First-principles data

Rb2 Te1 in P63/mmc, under 6 GPa by LDA => mean atomic volume 31.0 Å³ per atom
1T-PtSe2 in P-3m1, -1.2% uniaxial strain along [1-100] by LDA => mean atomic volume 20.0 Å³ per atom [measured: unstrained PtSe2 (P-3m1): volume = 20.18 Å³/atom (diffraction)]
La1 Lu1 O8 Ta2 in C2, under biaxial strain of -3.6% in the (100) plane by PBEsol => mean atomic volume 12.1 Å³ per atom
chalcopyrite AgAlSe2, under biaxial strain of -3% in the (110) plane by PET-MAD-S 1.6 (machine-learned potential) => mean atomic volume 23.8 Å³ per atom [measured: unstrained AgAlSe2 (I-42d): volume = 23.83 Å³/atom (diffraction)]